Calculated properties

crystal  symmetry  case  measured  method  result
hexagonal manganese mononitride (MnN)  P-62m, no. 189  -  MnN (theta-MnN, tetragonally distorted NaCl type, I4/mmm): ordered moment = 3.3 μB (for Mn, 300 K, neutron powder diffraction)  r²SCAN  D(E) averaged from about 0.2 eV below to about 0.2 eV above E$_F$ 0.651 states/eV per atom; electron spin polarization in an energy window around E$_F$ -19.29 %; maximum spin magnetic moment on a single atom 3.067 μ_B
tetragonal lanthanum aluminum germanide (LaAlGe)  I4$_1$md, no. 109  -  -  HSE  D(E) averaged from about 0.2 eV below to about 0.2 eV above E$_F$ 0.117 states/eV per atom
Nb2CSi  Pmm2  on the lattice of W2CSi  -  GGA-PBEsol  D(E) averaged from about 0.2 eV below to about 0.2 eV above E$_F$ 0.692 states/eV per atom; average Fermi velocity 3.053 10⁵ m/s; Drude plasma energy ħω_p averaged over directions 4.282 eV; direction-averaged ρλ 10.51 10⁻¹⁶ Ω m²
hexagonal AgCuFe$_2$O$_4$  P-6m2, no. 187  -  -  SCAN+rVV10  D(E) averaged from about 0.2 eV below to about 0.2 eV above E$_F$ 0.851 states/eV per atom; electron spin polarization in an energy window around E$_F$ 11.07 %; maximum spin magnetic moment on a single atom 2.957 μ_B
tetragonal CuNi$_2$Zr  P4/mmm, no. 123  on the lattice of TiNi2Cu  -  r²SCAN  D(E) averaged from about 0.2 eV below to about 0.2 eV above E$_F$ 0.332 states/eV per atom; average Fermi velocity 4.585 10⁵ m/s; Drude plasma energy ħω_p averaged over directions 4.247 eV; free-carrier plasma energy in the ab plane 4.705 eV; free-carrier plasma energy in the c direction 3.134 eV; direction-averaged ρλ 15.13 10⁻¹⁶ Ω m²
BaZn2Ni  R3m  -  -  HSEsol  D(E) averaged from about 0.2 eV below to about 0.2 eV above E$_F$ 0.547 states/eV per atom; average Fermi velocity 5.352 10⁵ m/s
rhombohedral As$_2$GaSb  R-3m, no. 166  -  -  r²SCAN  D(E) averaged from about 0.2 eV below to about 0.2 eV above E$_F$ 0.305 states/eV per atom; average Fermi velocity 12.79 10⁵ m/s; Drude plasma energy ħω_p averaged over directions 8.299 eV; free-carrier plasma energy in the ab plane 8.183 eV; free-carrier plasma energy in the c direction 8.527 eV; direction-averaged ρλ 10.08 10⁻¹⁶ Ω m²
tetragonal Ni$_3$Sb  I4/mmm, no. 139  -  -  r²SCAN+rVV10  D(E) averaged from about 0.2 eV below to about 0.2 eV above E$_F$ 0.715 states/eV per atom; average Fermi velocity 4.110 10⁵ m/s